Computed values

- CaMgO2 (R-3m), biaxial ε_∥ = +1%, (11-20) plane: DFT-PBE hole mass (harmonic mean over directions) 0.897 m_e, energy relative to the unstrained cell 2.020 meV/atom, mean in-plane stress, positive in tension 2.614 GPa
- Se2TaTe2W (P3m1): PBE+D3(BJ) density 9.517 g/cm³, mean distance to the nearest neighbour 2.630 Å, lattice constant a 3.455 Å, lattice constant c 13.13 Å, mean distance from the Ta site to its 6 nearest neighbours 2.678 Å
- Co5Cu (P-62m), +2.4% uniaxial strain along [1-100]: PET-OMat-S (machine-learned potential) energy relative to the unstrained cell 3.878 meV/atom, uniaxial stress, positive in tension 4.403 GPa
- Mo2N (dimolybdenum nitride) (R-3m): MACE-MPA-0 (machine-learned potential) (remark: doubtful: it includes the strain energy of another functional's geometry) formation energy -0.2 eV per atom; vs measured: Mo2N (phase not stated): formation enthalpy -19.5 kcal/mol (298 K)
- Li6TiCr2F18 (P-3m1): PBE+U volume 11 Å³ per atom
- Hf2IrSi4Ti (Pm), -0.75% axial strain in the [010] direction: DFT-PBEsol density of states within about 0.2 eV of the Fermi level 0.440 states/eV per atom, energy relative to the unstrained cell 0.456 meV/atom, uniaxial stress, positive in tension -1.135 GPa
- Hf2N5Nb2Zr (R-3m), +2% biaxial strain parallel to (0001), zero out-of-plane strain: DFT-PBE (remark: doubtful) energy relative to the unstrained cell 16.82 meV/atom
- N3Ti2Zr (Immm): DFT-PBEsol volume 10 Å³ per atom
- AlBiLa2O6 (P-6m2): SCAN electron effective mass 3.09 electron masses
- CaCu5-type Co5La, biaxial ε_∥ = +1.2%, (11-20) plane: DFT-PBEsol volume 14 Å³ per atom; vs measured: unstrained Co5La (P6/mmm): volume 14.96 Å³/atom (diffraction)
- marcasite ferrous disulfide: SevenNet-l3i5 (machine-learned potential) formation energy -0.5 eV per atom; vs measured: formation enthalpy -169.5 kJ/mol (marcasite, 298 K)
- stannite Cu2ZnGeSe4 (I-42m): DFT-PBEsol shear modulus (Hill average) 28.58 GPa, Young's modulus (Hill average) 75.44 GPa, elastic constant C11 93.40 GPa, elastic constant C12 57.19 GPa, elastic constant C13 58.36 GPa, elastic constant C33 93.08 GPa